TiNb₂O₆ (titanium niobium oxide) [P4₂/mnm, #136]; r²SCAN; mass per unit volume 5.37 g cm⁻³; cohesive energy 6.79 eV/atom; electronic density of states at the Fermi level N(EF) 0.316 per eV per atom
Ti-V-W compound Ti₄VW₄ [I4/mmm, #139]; r²SCAN; total magnetic moment per atom 0.00 Bohr magnetons per atom
w-AlN; the RPA on formation and cohesion (on PBE's orbitals); RPA energy of formation ΔEf -1.56 eV/atom; atomisation energy per atom within the random phase approximation (RPA) 5.61 eV/atom [measured: formation enthalpy -318.4 kJ/mol (wurtzite, 300 K), cohesive energy 5.85 eV per atom (with the zero-point energy taken out)]
Ag3Mn2O8 [C2/m]; r²SCAN; volume per atom 12.8 Å³/atom
Lu-Mn-Bi compound LuMn₅Bi₆ [P-3m1, #164]; r²SCAN; maximum local magnetic moment 4.19 Bohr magnetons; magnetisation μ0M 0.76 T; unsigned degree of spin polarisation at EF 31 %; magnetic energy difference ΔE = E_other − EFM (lowest-energy other order) 12 meV per magnetic atom
CaCo₄P₃ (calcium cobalt phosphide) [P4/mmm, #123]; r²SCAN; bulk modulus 93 GPa
Cs₂TiF₆ (cesium titanium fluoride) [Fm-3m, #225]; r2SCAN+U; total magnetic moment per atom 0.00 Bohr magnetons per atom
Ce₂PTe [R-3m, #166]; PBE; total magnetic moment per atom 0.00 Bohr magnetons per atom
Sr₄MnO₅ (strontium manganese oxide) [Pmmm, #47]; r²SCAN (remark: the magnetic order is undecided); maximum local magnetic moment 2.73 Bohr magnetons; magnetisation μ0M 0.00 T; unsigned degree of spin polarisation at EF 0.0 %
open-framework Si (Si24) [Cmcm]; an optimally tuned hybrid (PBE-based); theoretical smallest vertical gap minus fundamental gap at the optimally tuned hybrid level 0.06 eV; tuned short-range exact-exchange admixture 18.9 %; spread Ω of the Wannier function used in the optimal tuning 2.24 Å²
BiAuTe₂ (bismuth gold telluride) [P3m1, #156]; r2SCAN+rVV10; modulus of rigidity (G) 11 GPa; modulus of elasticity 32 GPa
chursinite (Hg₃AsO₄); r2SCAN+rVV10; theoretical Eg 0.97 eV